First-principles data

[r²SCAN] tetragonal IrIn3 (space group I4/mmm): total magnetic moment per atom = 0.00 μB per atom
[r2SCAN+U] tetragonal CaCoO2 (space group I-42d): total magnetic moment per atom = 0.00 μB per atom
[r²SCAN] tetragonal BaYCuMnO5 (space group P4/nmm): total magnetic moment per atom = 0.33 μB per atom
[r²SCAN] cubic InTaO3 (space group Pm-3m): total magnetic moment per atom = 0.00 μB per atom
[r2SCAN0] MgHfF6 (space group P4/mmm): total magnetic moment per atom = 0.00 μB per atom
[r2SCAN+rVV10] tetragonal UAsN (space group I4/mmm): total magnetic moment per atom = 0.00 μB per atom
[r2SCAN+rVV10] rhombohedral Eu2AsI (space group R-3m): total magnetic moment per atom = 3.50 μB per atom
[r2SCAN+rVV10] TlTe (space group P-62m): total magnetic moment per atom = 0.00 μB per atom
[PBE] cubic KCrSe2 (space group Fd-3m): total magnetic moment per atom = 0.75 μB per atom [experiment: KCrSe2 (R-3m): saturation moment per atom 0.6825 μB (in a saturating field, 2 K, vibrating-sample magnetometry)]
[r²SCAN] β-CeZnPO: total magnetic moment per atom = 0.00 μB per atom
[r²SCAN] orthorhombic K3Na2Th2F13 (space group Amm2): total magnetic moment per atom = 0.00 μB per atom
[r²SCAN] hexagonal Na2CrNbO4 (space group P63/mmc): total magnetic moment per atom = 0.00 μB per atom
[r²SCAN] cubic AlP (space group I-43d): total magnetic moment per atom = 0.00 μB per atom
[PBE] YCuS2 (space group P21/c): total magnetic moment per atom = 0.00 μB per atom
[PBEsol] Na3Ca(SO4)2F (space group Fmm2): total magnetic moment per atom = 0.00 μB per atom
[r²SCAN] Li2ReO3 (space group C2/c): total magnetic moment per atom = 0.00 μB per atom
[r2SCAN+U] monoclinic NaBeFeO3 (space group Cc): total magnetic moment per atom = 0.00 μB per atom
[r²SCAN] SrCr2UO6 (space group Pmn21): total magnetic moment per atom = 0.20 μB per atom
[r²SCAN] cubic Ir2BeAl (space group Fm-3m): total magnetic moment per atom = 0.00 μB per atom
[r²SCAN] hexagonal Pd6Al2Si (space group P-62m): total magnetic moment per atom = 0.00 μB per atom
[PBE] orthorhombic Ca2Pt2Ge (space group Immm): total magnetic moment per atom = 0.00 μB per atom
[HSE06+D3] trigonal SrBrCl (space group P3m1): total magnetic moment per atom = 0.00 μB per atom
[r²SCAN] cubic YbNi4Au (space group F-43m) (remark: the magnetic order is undecided): total magnetic moment per atom = 0.38 μB per atom
[r2SCAN+U] monoclinic Ho2CoPa4O14 (space group C2/m) (remark: 4f moments left out): total magnetic moment per atom = 0.00 μB per atom
[PBE] MnS3 (space group C2/m): total magnetic moment per atom = 0.49 μB per atom
[r2SCAN+rVV10] tetragonal K2NbO3F (space group I4mm): total magnetic moment per atom = 0.00 μB per atom
[r²SCAN] BaS3 (space group P-421m): total magnetic moment per atom = 0.00 μB per atom
[PBE] tetragonal LaCrAs2 (space group P4/nmm): total magnetic moment per atom = 0.00 μB per atom
[r2SCAN+U] monoclinic ordered Cs0.5Rb0.5FeO2 (space group P21): total magnetic moment per atom = 0.00 μB per atom
[r²SCAN] rhombohedral Zr2Al2C3 (space group R-3m): total magnetic moment per atom = 0.00 μB per atom
[PBE] rhombohedral ZnZrF6 (space group R-3): total magnetic moment per atom = 0.00 μB per atom
[r²SCAN] cubic CsNa2As (space group Fm-3m): total magnetic moment per atom = 0.00 μB per atom